DFT results

Formula & Symmetry & System & Method & Remark & Result & experiment \\
\hline
intermetallic ErFe2Al10 & Cmcm & - & GGA-PBE & - & lattice parameter a 8.922 Å; b lattice parameter 10.11 Å; c-axis length 8.957 Å & - \\
FeNiS4 (iron nickel sulfide) & P2/m & +1% uniaxial strain along [100], other dimensions held & MACE-MPA-0 (machine-learned potential) & - & E(ε) − E(0) 0.918 meV per atom; uniaxial stress σ (positive in tension) 2.090 GPa & - \\
Na2SnCl6 & Fm-3m & - & GGA-PBE & without LO-TO splitting & top zone-centre optical mode 305 1/cm & - \\
PtNiGe2 (platinum nickel germanide) & Pmc2_1 & -1% uniaxial strain along [001] & GGA-PBE & - & lattice parameter a 3.623 Å; b lattice parameter 6.100 Å; c-axis length 5.528 Å; crystallographic density Dx 10.85 g/cm³; mean NN distance 2.423 Å; minimum first-shell coordination distance d_min of Pt 2.466 Å & - \\
HfTaO4 (hafnium tantalum oxide) & R-3m & - & MACE-MPA-0 (machine-learned potential) & - & B0 281 GPa & - \\
Mn2GaAl2Ge (manganese gallium aluminum germanide) & P4mm & +0.8% biaxial strain in the (001) plane & LDA & - & average DOS within approximately ±0.2 eV of the Fermi level 0.390 states/eV per atom; DOS spin polarization near EF -10.42 %; largest single-site spin moment (m_max) 2.242 Bohr magnetons & - \\
cubic potassium hexafluorosilicate & - & -0.8% uniaxial strain along [001] & r2SCAN+D3(BJ) & doubtful & hole effective mass (harmonic mean over directions) 6.347 m₀ & - \\
ZrSSe & - & two-dimensional (2D) nanosheet & LDA & doubtful & ionization potential 5.86 eV & - \\
intermetallic RuAg & R-3m & on the lattice of CoAg & GGA-PBE & - & average DOS within approximately ±0.2 eV of the Fermi level 1.257 states/eV per atom; average Fermi velocity 3.839 10⁵ m/s & - \\
gallium antimonide & - & two-dimensional (2D) nanosheet & LDA & doubtful & work function φ 5.24 eV & - \\
Pb6CdSe7 (lead cadmium selenide) & R-3m & - & GGA-PBE & - & hole effective mass (harmonic mean over directions) 0.145 m₀ & - \\
Sc2AlN3 (scandium aluminum nitride) & Immm & -1.5% biaxial strain in the (001) plane & GGA-PBEsol & - & V/N 10.1 A^3/atom & - \\
pyrochlore lanthanum dititanate & - & +1% biaxial strain in the (110) plane & GGA-PBEsol & - & V/N 12.9 A^3/atom & unstrained La2Ti2O7 (P21): volume = 12.65 Å³/atom (diffraction) \\
MoReSe4 & P-6m2 & at 4.5 GPa & r2SCAN+rVV10 & - & average DOS within approximately ±0.2 eV of the Fermi level 0.540 states/eV per atom & - \\
TaNb3AsP3 & Pmm2 & - & GGA-PBE & doubtful & average DOS within approximately ±0.2 eV of the Fermi level 0.115 states/eV per atom & - \\
AlInAs2 (aluminum indium arsenide) & P-3m1 & at 3 GPa & LDA & - & calculated band gap 0.00 eV & - \\
InAl3O6 (indium aluminum oxide) & R3 & on the lattice of GaAl3O6 & GGA-PBEsol & - & mean NN distance 1.857 Å; average In-site bond length (6 nearest neighbors) 2.134 Å & - \\
SiGe & P6_3/mmc & - & revPBE & - & average DOS within approximately ±0.2 eV of the Fermi level 0.372 states/eV per atom; average Fermi velocity 11.37 10⁵ m/s; E − E(P3m1) 326.1 meV per atom & - \\
HfTiO4 & P21/m & +3.6% uniaxial strain along [010] & WC & - & calculated lowest direct band-gap energy E_dir 2.890 eV & - \\
Cu2AlGaO4 (copper aluminum gallium oxide) & P-3m1 & - & GGA-PBEsol & - & C33 545.9 GPa; C44 34.26 GPa; polycrystalline Poisson's ratio ν (Hill average) 0.322; longitudinal sound velocity vl (polycrystalline) 6.892 km s⁻¹; transverse elastic wave velocity in the polycrystal 3.529 km s⁻¹; θD from elastic constants 539.2 K & - \\
monoclinic indium monoselenide & - & +1.5% uniaxial strain along [010] & PBE+D3(BJ) & - & E(ε) − E(0) 0.923 meV per atom; uniaxial stress σ (positive in tension) 0.759 GPa & - \\
Sc4In3YN8 (scandium indium yttrium nitride) & Pm & -0.8% biaxial strain in the (001) plane & r²SCAN & - & hole effective mass (harmonic mean over directions) 0.628 m₀; E(ε) − E(0) 2.403 meV per atom; ⟨σ∥⟩ (tension positive) -3.633 GPa & - \\
PbSnHf2O6 (lead tin hafnium oxide) & P4/mmm & at 6 GPa & PET-OMAD-S (machine-learned potential) & - & V/N 13.4 A^3/atom & - \\
AsSbSTe2 & - & two-dimensional (2D) nanosheet, +3% biaxial strain in its plane & LAK & - & electron effective mass 0.10 m₀ & - \\
sphalerite-type cadmium telluride & - & - & HSE & - & calculated lowest direct band-gap energy E_dir 1.261 eV & band gap = 1.5 eV (zinc blende) \\
HfMoP2 (hafnium molybdenum phosphide) & Imm2 & -1.2% uniaxial strain along [100] & GGA-PBE & - & lattice parameter a 3.226 Å; b lattice parameter 3.442 Å; c-axis length 11.64 Å; crystallographic density Dx 8.648 g/cm³; mean NN distance 2.505 Å; minimum first-shell coordination distance d_min of Hf 2.591 Å & - \\
SnSi2 & I-4m2 & +0.8% biaxial strain in the (110) plane & LDA & - & V/N 24.1 A^3/atom & - \\
1T-palladium ditelluride & - & - & rev-vdW-DF2 & - & lattice parameter a 4.068 Å; c-axis length 5.180 Å; crystallographic density Dx 8.089 g/cm³; mean NN distance 2.725 Å & a = 4.028 Å (Cd(OH)2 (C6) type), density = 8.3 g/cm³ (Cd(OH)2 (C6) type, single crystal, X-ray density) \\
intermetallic ScAg2 & I4/mmm & +1.5% uniaxial strain along [110], other dimensions held & GGA-PBE & without LO-TO splitting & top zone-centre optical mode 199 1/cm & - \\
Pt6PbSi2 (platinum lead silicide) & P-6 & - & r²SCAN & - & V/N 16.0 A^3/atom & - \\
silver copper sulfide & P4/nmm & - & SevenNet-0 (machine-learned potential) & doubtful: it relaxed to a cell whose proportions differ from the given one's by over 8% & V/N 16.4 A^3/atom & AgCuS (Pmc21): volume = 17.58 Å³/atom (13 K, diffraction) \\
SnSi4C5 & R3m & +1.5% biaxial strain in the (0001) plane & LAK & - & electron effective mass 0.38 m₀ & - \\